Computed values

formula, symmetry, case, method, remark, result, observed
VP, No. 187, -, DFT-r2SCAN, -, phonon-limited resistivity at 300 K 25.3 μΩ cm, -
ordered Mg0.8Cd0.2Te, No. 119, -, DFT (LDA), -, mean electron effective mass 0.15 m_e, -
GeHfO4, No. 14, -, DFT-PBEsol, -, lowest optical phonon at the zone centre (negative if imaginary) 54.01 cm⁻¹; mean electronic relative permittivity 4.825; mean lattice thermal conductivity at 300 K 6.034 W/(m K); mean lattice thermal conductivity at 300 K with a single isotope of each element 6.074 W/(m K); long-wavelength refractive index (mean over directions) 2.197, -
Na, Im-3m, -1.5% biaxial strain in the (111) plane, r2SCAN+D3(BJ)-ATM, "doubtful: the k-mesh, or the interpolation on it, may be too coarse", volume 35.7 Å³/atom, "unstrained Na (Im-3m): volume = 37.98 Å³/atom (78 K, diffraction)"
Bi7AlGa6, No. 160, -, DFT-r2SCAN, -, formation energy -0.02 eV/atom, -
Cu4Pt5, No. 139, -, AM05, doubtful: it includes the strain energy of another functional's geometry, formation energy -0.08 eV/atom, -
fluorite-type CrO2, Fm-3m, -, DFT-HSE06, -, lowest optical phonon at the zone centre (negative if imaginary) 388.6 cm⁻¹, -
PbCdAgNaO4, No. 82, -, DFT-r2SCAN, -, lattice constant a 4.995 Å; lattice constant c 10.76 Å; density 6.364 g/cm³; mean distance to the nearest neighbour 2.154 Å, -
ordered Rb0.5Li0.5I, No. 63, -, DFT-r2SCAN, -, lattice constant a 4.733 Å; lattice constant b 16.23 Å; lattice constant c 8.364 Å; density 3.579 g/cm³; mean distance to the nearest neighbour 3.003 Å; mean distance from Rb to its 6 nearest neighbours 3.725 Å, -
SnCu2BeSe2S2, No. 5, -, DD-RSH-CAM, -, computed band gap 1.88 eV, -
In3BN4, P-43m, -, GFN1-xTB (tight binding), -, longitudinal speed of sound in a polycrystal 5.205 km/s; transverse speed of sound in a polycrystal 2.653 km/s; elastic Debye temperature 367.0 K, -
LaAgO2, No. 166, -, MS2, -, computed smallest direct gap 3.042 eV, -
CaMgO2, No. 59, -, DFT (LDA), -, volume 11.1 Å³/atom, -
WHf3N4, No. 65, -, DFT-r2SCAN, -, density 14.36 g/cm³; mean distance to the nearest neighbour 2.220 Å; lattice constant a 6.294 Å; lattice constant b 8.952 Å; lattice constant c 3.183 Å; mean distance from the W site to its 6 nearest neighbours 2.266 Å, -
4H-SiC, -, +1.5% shear strain between [0001] and [1-100], Tersoff (force field), -, lowest optical phonon at the zone centre (negative if imaginary) 215.3 cm⁻¹, -
ordered Ba0.8Ca0.2Te, No. 139, -, HLE16, -, mean electronic relative permittivity 4.793; long-wavelength refractive index (mean over directions) 2.189, -
ordered In0.5Ga0.25Al0.25As, No. 121, on the lattice of In2GaAlSb4, DFT (LDA), -, computed band gap 0.00 eV, -
CrIn2N3, No. 12, -, PBE0, -, computed band gap 2.55 eV, -
PbSi9, Imm2, -, DFT-PBEsol, -, volume 21.5 Å³/atom, -
Rb3SeO4H, No. 215, -, MACE-MPA-0 (machine-learned potential), without LO-TO splitting, highest zone-center phonon frequency 745 cm-1, -
GaZn3Pd3Ba3Si2, No. 8, -, DFT-PBEsol, -, density of states within about 0.4 eV of the Fermi level 0.579 states/eV per atom; highest zone-centre vibration of the computed cell 313.6 cm⁻¹, -
ZnBeSe2, I-42d, -, r2SCAN+D3(BJ)-ATM, -, static dielectric constant 8.5, -
Ti5NbC6, No. 164, +3% uniaxial strain along [0001], PET-MAD-S 1.6 (machine-learned potential), -, volume 10.6 Å³/atom, -
Zn2Cd4Se5Te, No. 156, at 1 GPa, PET-OMat-S (machine-learned potential), without LO-TO splitting, highest zone-center phonon frequency 213 cm-1, -
GaCaH5, No. 4, +3% biaxial strain in the (001) plane, DFT-PBEsol, without LO-TO splitting, highest zone-center phonon frequency 1898 cm-1, -
TaCa2NO3, No. 63, on the lattice of Sr2TaNO3, SevenNet-0 (machine-learned potential), without LO-TO splitting, highest zone-center phonon frequency 854 cm-1, -
InCaSiH, No. 156, -, DFT-HSE06, -, computed band gap 0.82 eV, -
Mg3BN3, P4/mmm, -, r2SCAN+rVV10, doubtful, hole mass (harmonic mean over directions) 0.968 m_e, -
NbRu3, Pmm2, -, DFT-HSE06, -, density of states within about 0.2 eV of the Fermi level 0.796 states/eV per atom; mean Fermi velocity 4.485 10⁵ m/s, -
TlSiO3, P-31m, -, MS-PBEl, -, formation energy -1.34 eV/atom, -
Sn3GaIn2Zn2Sr2, No. 5, -, r2SCAN+rVV10, -, formation energy -0.38 eV/atom, -
orthorhombic ZnSiN2, Pna21, -, vdW-DF2, -, volume 11.0 Å³/atom, -